First-principles data

At the DFT-HSE06 level, Cs3RbS2 (P-4m2) shows a volume per atom of 44.0 Å³ per atom. According to DFT (LDA), WPt₄ (I4/m) (+2.4% biaxial strain in the (110) plane, other dimensions held) has an electronic density of states near the Fermi level (within about 0.2 eV) of 0.913 states/eV per atom. According to DFT-r2SCAN, IrMn7 (Fm-3m) (+1% uniaxial strain along [001]) has an electronic density of states near the Fermi level (within about 0.2 eV) of 0.726 states/eV per atom, a spin polarization around the Fermi energy of -43.74 % and a largest on-site spin moment of 3.800 Bohr magnetons. When TiPd3 (Pm-3m) is measured, the volume is 13.94 Å³/atom (diffraction). According to DFT-r2SCAN, L12 TiPd₃ has a volume per atom of 14.8 Å³ per atom. According to vdW-DF2, Sn₃ZrO (Pm3̄m) has a ΔHf of -0.23 eV atom⁻¹. At the SevenNet-0 (machine-learned potential) level, Ba₃GeO (Pm3̄m) shows a Hill shear modulus of 16.37 GPa, a Young's modulus E in the Hill approximation of 42.80 GPa, a single-crystal elastic constant C11 of 60.06 GPa, a single-crystal elastic constant C12 of 25.46 GPa, a single-crystal elastic constant C44 of 15.78 GPa and a Poisson's ratio (Voigt–Reuss–Hill average) of 0.307. At the PET-OMat-S (machine-learned potential) level, Pt2Ga2Sn (P-3m1) (remark: without LO-TO splitting) shows a highest phonon wavenumber at q = 0 (without LO–TO splitting) of 220 cm-1. According to SevenNet-l3i5 (machine-learned potential), Ni2AgCuSn4 (P-3m1) has a bulk modulus B0 of 78 GPa. At the DFT-r2SCAN level, RhCo₃Ag₃Cu (P4̄m2) (-2.25% biaxial strain in the (110) plane) shows a magnetic moment per atom of 0.83 μB/atom. At the DFT-PBEsol level, Co₄PtAl₃ (P4mm) shows a volume per atom of 12.3 Å³ per atom. At the optB88-vdW level, Sn₃STe₂ (Cm) shows a theoretical bandgap of 0.42 eV. At the DFT (LDA) level, InIrF6 (R-3) shows a ΔHf of -2.12 eV atom⁻¹.